Simulation summary

Within r²SCAN, neutral V_Sc (site 1 of 3) in Y3Sc4InN8 [P-4m2] (supercell of 32 atoms) is found to have an avg. 1NN radial relaxation around the defect (+ outward, − inward) of 0.205 Å and a largest atomic shift in the host crystal of 0.228 Å.
A (11-20) film of TiAuAl (about 11 Å thick) was studied in HISS, where its WF equals 4.66 eV.
Within GGA-PBEsol, Cd_Sr in infinite-layer SrCuO2 (1 out of 8) is found to have a substitution energy of 4.34 eV.
Within HISS, a CuSiAsS(11-20) slab [R3m] (thickness t = 5.6 Å) is found to have a theoretical band-gap energy of 0.00 eV.
Au4In4TeSe7 [Pm] was studied in DD-RSH-CAM, where its theoretical band-gap energy equals 2.41 eV.
Within GGA-PBEsol, Hf2V3Fe [P6_3/mmc] is found to have an E_form of -0.18 eV atom⁻¹.
Pb_Mo (site 2 of 3) in Ti2Mo5 [R-3m] (1 out of 20) was studied in r2SCAN+rVV10+SOC, where its substitution energy equals 1.63 eV.
In3Al2N2P3 [Imm2] was studied in r2SCAN+rVV10, where its electron effective mass m* equals 0.15 m0.
RuFe2Al3 [P4/mmm] was studied in GGA-PBEsol, where its shear sound speed (polycrystalline) equals 4.026 km/s and its Debye temperature ΘD from the average sound velocity equals 579.9 K.
Neutral V_Ba in BaCuBi [P6_3/mmc] (supercell of 24 atoms) was studied in MS-B86bl, where its theoretical electronic gap between occupied and empty levels equals 0.000 eV.
Within r²SCAN, Ag_Rh in TaNbMoRh [F-43m] (1 out of 8) is found to have a unit cell dimension a of 6.396 Å, a mean dopant–neighbour distance over the 8 closest atoms of 2.804 Å and a relative change in volume per atom of 0.676 %.
Sc_Nb in TiTaNb2Co8 [P-4m2] (1 out of 4) was studied in LDA, where its density of states within about 0.4 eV of the Fermi energy equals 1.417 states/eV per atom and its highest spin moment of any atom equals 0.001 μ_B.
Within GGA-PBEsol, Mg2Sc3Ag [P4/mmm] is found to have a B0 of 60 GPa.
La2Zr2GeO9 [C2/m] was studied in SevenNet-0 (machine-learned potential), where its E_form equals -3.08 eV atom⁻¹.
Within r²SCAN, S_Se in Zr3Zn4Se [I4/mcm] (1 out of 4) is found to have a substitution energy of -0.77 eV.
Within HSE06, the (110) surface of Ba4Mg5Y [P4/mmm] (5.8 Å film) is found to have a density of states within about 0.2 eV of the Fermi energy of 0.957 states/eV per atom.
Within r²SCAN, Mn3WO6 [R-3] (remark: not the ground state) is found to have a highest spin moment of any atom of 4.492 μ_B. When Mn3WO6 (Ni3TeO6-type, R3) is measured, the ordered moment is 4.4 μB (for Mn, 5 K, neutron powder diffraction).
Within HSEsol, a neutral La vacancy in BaLa4FeCu4O13 [P4/m] (46-atom cell) is found to have a total spin moment per cell of 10 μ_B and a highest spin moment of any atom of 3.902 μ_B.
a HfZrSbAs(11-20) slab [P-3m1] (thickness t = 7.7 Å) was studied in rev-vdW-DF2 (remark: doubtful: it includes the strain energy of another functional's geometry), where its surface energy per unit area equals 1.58 J m⁻².
Within PBEsol+DMFT, a neutral Co vacancy (site 2 of 5) in Mn2FeCo5B4 [Cm] (36-atom cell) is found to have a largest local d moment surviving at long times in the paramagnet of 1.549 μ_B and a largest instantaneous d-electron local moment of 2.414 μ_B.
Within r²SCAN, TaNb2Mo3 [P2/m] is found to have a unit cell dimension a of 2.817 Å, a b-axis lattice constant of 4.483 Å, a unit-cell parameter c of 7.933 Å, a crystallographic density Dx of 10.85 g/cm3, a mean nearest-neighbour distance of 2.757 Å and an average distance from Mo to its 8 nearest neighbors of 2.789 Å.
Within LDA, Nb2Te3Se3 [Pm] is found to have a density of states within about 0.4 eV of the Fermi energy of 0.476 states/eV per atom.
Co substituting for In (site 1 of 2) in In3Te4 [R-3m] (1 in 12) was studied in r2SCAN+rVV10, where its unit cell dimension a equals 4.248 Å, its unit-cell parameter c equals 40.25 Å, its mean dopant–neighbour distance over the 6 closest atoms equals 2.653 Å and its relative change in volume per atom equals -3.120 %.
a Ba2InO3Cl(100) slab [P4/nmm] (thickness t = 6.3 Å) was studied in GGA-PBEsol, where its theoretical minimum direct band gap equals 1.688 eV.